Measurements on unstrained AuRb (CsCl type, Pm-3m) find a density of 6.78 g/cm³. We ran GGA-PBE on AuRb (Pm-3m, no. 221) (+0.75% biaxial strain in the (001) plane) and found that its density ρ is 6.287 g/cc, its ⟨dNN⟩ is 3.646 Å, its smallest first-neighbour distance of gold is 3.646 Å, its maximum distance from Au to its first-shell neighbors is 3.646 Å and its out-of-plane strain normal to (001) is -0.484 %.
When MoS₃SeTa (P3m1, no. 156) is calculated with PBE+D3(BJ), the cell volume per atom is 18.6 A^3/atom.
When a sheet of AlVTe4 (+0.8% biaxial strain in its plane) is calculated with GGA-PBEsol, the E_vac − EF is 4.99 eV.
We ran GGA-PBEsol on AlP₃Sc₂ (P-6m2, no. 187) and found that its cell volume per atom is 17.8 A^3/atom.
We ran GGA-PBE on LuAg2FeO4 (C2/m) (remark: doubtful: the gap is so narrow that the bands may be inverted) and found that its average electron effective mass is 1.13 m₀.
We ran PET-OMat-S (machine-learned potential) on CGaSc₃ (Pm-3m, no. 221) and found that its bulk elastic modulus is 98 GPa.
When CoRu₃Si₈ (Pm-3m, no. 221) is calculated with GGA-PBEsol, the DOS near EF (about ±0.4 eV) is 0.511 states/eV per atom.
When S₅Se₃W₄ (Pm, no. 6) (+1% biaxial strain in the (001) plane) is calculated with PET-OMat-S+D3(BJ) (machine-learned potential), the cell volume per atom is 18.8 A^3/atom.
When CGeSi₂ (P3m1, no. 156) (-2.4% uniaxial strain along [0001]) is calculated with r²SCAN, the lowest Γ-point phonon frequency excluding acoustic modes (imaginary reported as negative) is 103.5 cm⁻¹.
When unstrained RbH (Fm-3m) is measured, the band gap is 4.91 eV (powder, optical transmission). We ran GW (G0W0@PBE) on RbH (Fm-3m) (on the lattice of CsH) and found that its calculated minimum vertical band gap is 5.272 eV.
As measured, Sb2Te3 (rhombohedral, R-3m) has a formation enthalpy of -56.5 kJ/mol (298 K). When Sb₂Te₃ (Pnma, no. 62) is calculated with PET-OMAD-S+D3(BJ) (machine-learned potential), the heat of formation is -0.08 eV atom⁻¹.
We ran GGA-PBEsol on BSc₃Tl (Pm-3m, no. 221) and found that its DOS near EF (about ±0.2 eV) is 0.869 states/eV per atom.
We ran GGA-PBEsol on GeRu₂Si (P2₁, no. 4) and found that its cell volume per atom is 13.5 A^3/atom.
When BiP (R3m, no. 160) is calculated with PET-OMAD-S (machine-learned potential) (remark: without LO-TO splitting), the ω_max(Γ) is 209 cm⁻¹.
As measured, InN (P63mc) has a band gap of 0.7 eV (approximate). When InN (P6₃/mmc, no. 194) is calculated with PBE0, the calculated minimum vertical band gap is 1.102 eV.
We ran GGA-PBEsol on Al₂GaInSe₆ (R3, no. 146) and found that its density ρ is 5.437 g/cc, its ⟨dNN⟩ is 2.543 Å, its length of lattice vector a is 6.541 Å, its lattice parameter c is 17.61 Å and its avg. 1NN shell distance (Se site) is 2.588 Å.
We ran GGA-PBE on ZnIn2SiO6 (P-6m2) and found that its lowest Γ-point phonon frequency excluding acoustic modes (imaginary reported as negative) is 64.63 cm⁻¹.
When BiLiPd₂ (Pm-3m, no. 221) is calculated with GGA-PBE, the DOS near EF (about ±0.4 eV) is 0.378 states/eV per atom.
We ran r²SCAN on Al₃O₆Y (C2/m, no. 12) (-3.6% biaxial strain in the (001) plane, other dimensions held) (remark: doubtful) and found that its harmonic mean of the directional hole effective masses is 1.443 m₀ and its E(ε) − E(0) is 43.98 meV/atom.
When AsF₅ (I4/m, no. 87) (at 2 GPa) is calculated with PBE+D3(BJ), the calculated minimum vertical band gap is 3.868 eV.
When Al4As3Sb (R3m) (+2% biaxial strain in the (0001) plane, other dimensions held) is calculated with GGA-PBE (remark: without LO-TO splitting), the ω_max(Γ) is 353 cm⁻¹.
We ran HSE06@PBE on GeO₈Sn₃ (Cmmm, no. 65) and found that its calculated minimum vertical band gap is 2.325 eV.
We ran LDA on Ni₂O₃Pb (Cmmm, no. 65) and found that its net magnetization is 0.00 Bohr magnetons per atom.
When Cd₂SeTe (R-3m, no. 166) is calculated with WC, the DOS near EF (about ±0.2 eV) is 0.324 states/eV per atom and the ⟨vF⟩ is 4.689 10⁵ m/s.
We ran GGA-PBE on GaInO₄Zn (R3m, no. 160) (remark: doubtful: it includes the strain energy of another functional's geometry) and found that its heat of formation is -1.64 eV atom⁻¹.
We ran PET-OMat-S (machine-learned potential) on In₄N₅Y (I4/mmm, no. 139) and found that its lowest Γ-point phonon frequency excluding acoustic modes (imaginary reported as negative) is 80.96 cm⁻¹.
When LaLuTe₆ (Amm2, no. 38) (+2.4% uniaxial strain along [100], other dimensions held) is calculated with PBE+D3(BJ), the DOS near EF (about ±0.2 eV) is 0.273 states/eV per atom, the E(ε) − E(0) is 4.968 meV/atom and the σ_uniaxial (tensile > 0) is 2.188 GPa.
We ran LDA on HgSeSnTe (Pm, no. 6) (remark: doubtful: it includes the strain energy of another functional's geometry) and found that its heat of formation is -0.16 eV atom⁻¹.
We ran revPBE+D3(BJ) on AsGa₂Sb (R3m, no. 160) (on the lattice of In2AsSb) (remark: doubtful) and found that its DOS near EF (about ±0.2 eV) is 0.063 states/eV per atom.
We ran rev-vdW-DF2 on In₂O₈PV (Amm2, no. 38) (+2.4% biaxial strain in the (001) plane) and found that its average electron effective mass is 0.51 m₀.
In experiments on GeTe (R3m), the shear modulus is 20 GPa (resonant ultrasound spectroscopy at room temperature) and the Young's modulus is 58.5 GPa (rhombohedral, ceramic, 300 K, derived from ultrasonic sound velocities). When alpha-GeTe (R3m, no. 160) is calculated with vdW-DF-cx, the VRH shear modulus G is 37.85 GPa, the E_VRH is 92.27 GPa, the elastic stiffness c11 is 109.3 GPa, the elastic stiffness c12 is 22.33 GPa and the elastic stiffness c13 is 39.10 GPa.
When Hf3Ti4N7 (R-3m) (+1.6% biaxial strain in the (0001) plane, other dimensions held) is calculated with GGA-PBE, the ⟨dNN⟩ is 2.207 Å, the smallest first-neighbour distance of titanium is 2.168 Å and the maximum distance from Ti to its first-shell neighbors is 2.213 Å.